First-principles data

SnSi11 in Pmm2, orthorhombic was studied in RPBE, where its calculated energy gap equals 0.25 eV. NbGeSiO6 in P2 was studied in MACE-MPA-0 (machine-learned potential) (remark: doubtful: it relaxed to a cell whose proportions differ from the given one's by over 8%), where its lowest ω_opt(Γ) (< 0 if imaginary) equals -55.98 1/cm. Within PBE+U, H4MnO2Cl2 in C2/m, monoclinic is found to have a largest atomic spin magnetic moment of 4.535 μ_B. Within r2SCAN meta-GGA, hcp elemental silver is found to have a mean atomic volume of 17.4 Å³ per atom. Measurements on it find a volume of 17.81 Å³/atom (diffraction). CuZnO2 in P3m1, trigonal (sheared by +2.25% between the [1-100] and [0001] axes) was studied in SevenNet-0 (machine-learned potential), where its E(ε) − E(0) equals 0.413 meV per atom and its shear component of the stress tensor equals 0.494 GPa. Within DFT (PBE), ScCu2GaO4 in P-3m1, trigonal (under biaxial strain of +1.5% in the (0001) plane) is found to have an E(ε) − E(0) of 3.815 meV per atom and an average in-plane stress (σ_xx + σ_yy)/2 (tensile > 0) of 3.237 GPa. ordered Cd0.5Zn0.5Sc2O4 in F-43m, cubic (sheared by +4.5% between the [110] and [001] axes) was studied in GLLB-SC, where its calculated minimum direct band gap equals 5.427 eV. Within PBE+D3(BJ), CaMg in Imma is found to have an E_form of -0.01 eV atom⁻¹. Within DFT (PBE), SnPtS2Se2 in P2/m (remark: doubtful: it includes the strain energy of another functional's geometry) is found to have an E_form of -0.35 eV atom⁻¹. Within Tersoff (force field), 6H-SiC in P63mc is found to have a ΔE relative to P3m1 of 0.00 meV per atom. IrO2 in P42/mnm (-1% uniaxial strain along [001]) was studied in WC, where its mean density of states in a window of roughly ±0.2 eV centred on E_F equals 0.479 states/eV per atom. Within DFT (PBEsol), Ga5P4As in I-4 is found to have a v_t (polycrystal) of 3.400 km s⁻¹ and a Debye temperature (elastic) of 409.6 K.